{"formula": "Ba₃Ca₂As₂Te₂", "sg": "R-3m, No. 166", "xc": "r2SCAN+rVV10", "atomic volume [Å3/atom]": 37.2}
{"formula": "ZrWC₂", "sg": "P6₃/mmc, No. 194", "xc": "DFT-r2SCAN", "atomic volume [Å3/atom]": 11.4}
{"formula": "Fe2Co2BAs2", "sg": "I4/m", "xc": "DFT-r2SCAN", "atomic volume [Å3/atom]": 11.9}
{"formula": "Al₂Se₃", "sg": "Cc, No. 9", "observed": "volume = 24.63 Å³/atom (diffraction)", "xc": "DFT-HSE06", "atomic volume [Å3/atom]": 25.3}
{"formula": "WReO₆", "sg": "C2, No. 5", "xc": "DFT-r2SCAN", "atomic volume [Å3/atom]": 16.7}
{"formula": "Rb₃Cr₇O₁₂", "sg": "C2/m, No. 12", "xc": "DFT-r2SCAN", "atomic volume [Å3/atom]": 11.9}
{"formula": "Ba₃AgN", "sg": "Pm-3m, No. 221", "xc": "DFT-PBEsol", "atomic volume [Å3/atom]": 32.6}
{"formula": "LiSc₂Ti₂N₅", "sg": "P-1, No. 2", "xc": "DFT-HSE06", "atomic volume [Å3/atom]": 10.1}
{"formula": "pyrochlore Bi₂Pt₂O₇", "observed": "volume = 12.68 Å³/atom (diffraction)", "xc": "DFT-r2SCAN", "atomic volume [Å3/atom]": 12.9}
{"formula": "TlLaSe₂", "sg": "R-3m, No. 166", "xc": "DFT-r2SCAN", "atomic volume [Å3/atom]": 32.4}
{"formula": "Mo4Zn3Al8Si", "sg": "P4/mmm", "xc": "DFT-r2SCAN", "atomic volume [Å3/atom]": 14.6}
{"formula": "VO₂(OH)·H₂O", "sg": "Pc, No. 7", "xc": "r2SCAN+D4", "atomic volume [Å3/atom]": 8.2}
{"formula": "MgTiO2", "sg": "R-3m", "xc": "DFT-HSE06", "atomic volume [Å3/atom]": 9.7}
{"formula": "Sr₂MnGeO₆", "sg": "Fm-3m, No. 225", "xc": "r2SCAN+rVV10", "atomic volume [Å3/atom]": 10.9}
{"formula": "Ca8As2S5", "sg": "P21/c", "xc": "DFT-r2SCAN", "atomic volume [Å3/atom]": 25.0}
{"formula": "KBa₄C₁₂H₈", "sg": "P-3m1, No. 164", "xc": "r2SCAN+rVV10", "atomic volume [Å3/atom]": 14.9}